First-principles data

In the lab, Zn2CaP2 (P-3m1) shows a volume of 19.31 Å³/atom (diffraction).
Q: What does DFT (r2SCAN) give for Zn2CaP2 [C2/m]?
A: The volume is 19 Å³/atom.

Q: What does GFN1-xTB (tight binding) give for Ge5C3 [P-43m]?
A: The volume is 15 Å³/atom.